How well do first-principles methods describe C10H6N2O4Se2 (P21/c)?

### Volume
| source | value | notes |
|---|---|---|
| r2SCAN+rVV10 | 11.55 Å³/atom | calculated |
| lab | 12.38 Å³/atom | 293 K, diffraction |